Simulation summary

GW (G0W0@PBE) run on YAl₃N₄ in Cmmm, +1.5% biaxial strain in the (001) plane finished: calculated bandgap energy = 2.6 eV
r2SCAN meta-GGA run on Ba₃HfTi₂O₉ in Pmm2, -1.6% uniaxial strain along [010] finished: lattice parameter along the a axis = 4.077 Å, unit-cell parameter b = 11.88 Å, c-axis lattice parameter = 4.157 Å, ρ = 6.849 g cm⁻³, average nearest-neighbor distance ⟨d_NN⟩ = 2.118 Å, shortest O–X distance (X in the first shell) = 1.831 Å
PET-MAD-S 1.6+D3(BJ) (machine-learned potential) run on WMo₃S₆Se₂ in Pmm2, +1.2% shear strain between [100] and [001] finished: total energy per atom referenced to zero strain = 0.651 meV atom⁻¹, shear stress σ_s = 0.959 GPa
HSE06 hybrid DFT run on Si₃P₄ in P6₃ finished: calculated minimum direct band gap = 1.266 eV
GGA-PBEsol run on Pd₃Cd₃Sb₂ in Pm, +2% biaxial strain in the (010) plane finished: maximum first-shell Sb–neighbour separation r_max = 3.302 Å, (010) out-of-plane strain = -2.627 %
GGA-PBE run on ZrTi3V2N6 in Pmm2, +0.8% biaxial strain in the (001) plane finished: mean density of states in a window of roughly ±0.4 eV centred on E_F = 0.588 states/eV per atom
MS2 run on GeSi₅ in C2/m, +3.6% biaxial strain in the (100) plane finished: calculated minimum direct band gap = 0.622 eV
GGA-PBEsol run on ordered Ge₀.₇₅Si₀.₂₅ in P-4m2, -1% uniaxial strain along [001] (remark: without LO-TO splitting) finished: top zone-centre optical mode = 396 1/cm
GGA-PBE run on fluorite-type SnO₂ finished: mean atomic volume = 12 Å^3/atom [observed: SnO2 (P42/mnm): volume = 11.91 Å³/atom (diffraction)]
HSE06@PBE run on rock-salt RbH in Fm-3m, -0.75% biaxial strain in the (001) plane finished: calculated minimum direct band gap = 3.813 eV [observed: unstrained RbH (Fm-3m): optical gap = 4.91 eV (at an unstated temperature, by optical transmission)]
GGA-PBEsol run on monoclinic Li₂SO₄, -0.75% uniaxial strain along [010] finished: electron effective mass = 0.64 mₑ
PET-OMat-S (machine-learned potential) run on WAs in P6₃mc finished: mean atomic volume = 18 Å^3/atom
DFT-LDA run on SnOS in P4/nmm finished: mean atomic volume = 15 Å^3/atom
PBE+U run on Ag₄MnO₃ in Ama2 finished: magnetization M = 0.0 μB/atom
WC run on MoNiGe₄ in R-3m finished: mean atomic volume = 17 Å^3/atom
PBE+D3 run on InGaSeTe in P-6m2 finished: mean atomic volume = 31 Å^3/atom